Simulation summary

Cu2GeS3 (Imm2)
functional: r2SCAN meta-GGA
mean atomic volume: 18.3 Å3/atom

3R-MoTe2 (R3m), -1.5% biaxial strain in the (0001) plane
functional: r2SCAN+rVV10
mean atomic volume: 25.4 Å3/atom
measured: unstrained MoTe2 (P63/mmc): volume 24.96 Å³/atom (diffraction)